Calculated properties

La4AuTe3 (Cmmm, #65)
functional: DFT-r2SCAN
remark: the magnetic order is undecided
net magnetization: 0.09 μ_B/atom

Li2BaI4 (Cccm)
functional: DFT-r2SCAN
net magnetization: 0.00 μ_B/atom

Nb2MoO6 (P2/c, #13)
functional: r2SCAN+U
remark: the magnetic order is undecided
net magnetization: 0.00 μ_B/atom

Li2FeInO4 (I-4m2, #119)
functional: r2SCAN+U
net magnetization: 0.00 μ_B/atom

Nb3Se2 (I4/mmm)
functional: rev-vdW-DF2
net magnetization: 0.00 μ_B/atom

Y3NiSn3 (C2/m)
functional: r2SCAN+rVV10
net magnetization: 0.00 μ_B/atom

RbAg3In2 (Cmcm, #63)
functional: DFT-r2SCAN
net magnetization: 0.00 μ_B/atom

Cu2SnSe2S (Cc, #9)
functional: DFT-r2SCAN
net magnetization: 0.00 μ_B/atom

YBiO3 (R3c, #161)
functional: r2SCAN+rVV10
net magnetization: 0.00 μ_B/atom

perovskite YTiO3
functional: r2SCAN+U
net magnetization: 0.20 μ_B/atom
experimental value: saturation moment per atom = 0.166 μB (single crystal)

CaLaZn10 (Pmmm)
functional: DFT-r2SCAN
net magnetization: 0.00 μ_B/atom

CsSn2(AsO4)3 (R-3)
functional: DFT-HSE06
net magnetization: 0.00 μ_B/atom

Cr8Tc (I4/mmm, #139)
functional: DFT-r2SCAN
net magnetization: 0.00 μ_B/atom

Fe6CoSi (R-3m, #166)
functional: DFT-r2SCAN
net magnetization: 2.12 μ_B/atom

Pb2(BO3)Br (P321, #150)
functional: DFT-r2SCAN
net magnetization: 0.00 μ_B/atom

HgIn2Te2 (R-3m)
functional: r2SCAN+rVV10
net magnetization: 0.00 μ_B/atom